Calculated properties

Cu2Co2PtNi (space group P4/mmm), +1% biaxial strain in the (001) plane | r²SCAN (remark: without LO-TO splitting) | highest-frequency Γ mode without LO–TO splitting 272 1/cm
Mg2GeO4 (space group Fd-3m) | LDA | calculated energy band gap 3.29 eV [experiment: Mg2GeO4 (spinel, Fd-3m): optical gap = 5.1 eV (film, spectroscopic ellipsometry)]
GeSiSn (space group P-3m1), +4.5% biaxial strain in (0001), no Poisson relaxation | HLE17 | mean density of states in a window of roughly ±0.2 eV centred on EF 0.056 states/eV per atom
Al2PSb (space group R3m), +2.25% strain along [0001], no Poisson relaxation | r²SCAN | minimum optical phonon frequency ω_min at the Γ point (imaginary modes negative) 49.51 1/cm
Ta5TiN6 (space group Imm2) | PBEsol | V/N 11.1 Å³ per atom
HfS2Se2Te (space group P-1) | HSE06+D3(BJ) | V/N 23.6 Å³ per atom
Ru3TaTi2 (space group P4/mmm) | r²SCAN | minimum optical phonon frequency ω_min at the Γ point (imaginary modes negative) 96.49 1/cm
Al5As3Ga2P4 (space group R3m) | PBEsol | electron band mass 0.34 m₀
TaRhNi4 (space group F-43m), +0.75% biaxial strain in the (001) plane | BLYP | mean density of states in a window of roughly ±0.2 eV centred on EF 1.237 states/eV per atom | total energy per atom referenced to zero strain 1.417 meV/atom | average in-plane stress (tensile positive) 2.340 GPa
Cu3LiO2 (space group P2) | MGGAC (remark: doubtful) | hole effective mass (harmonic mean over directions) 0.664 m₀
KAuTe (space group P63/mmc) | mBEEF | V/N 31.6 Å³ per atom [experiment: volume = 30.36 Å³/atom (diffraction)]
AgCNS (space group R3m) | HSE06 | calculated energy band gap 3.40 eV [experiment: AgCNS (C2/c): band gap = 3.4 eV (powder, nanostructure, diffuse reflectance)]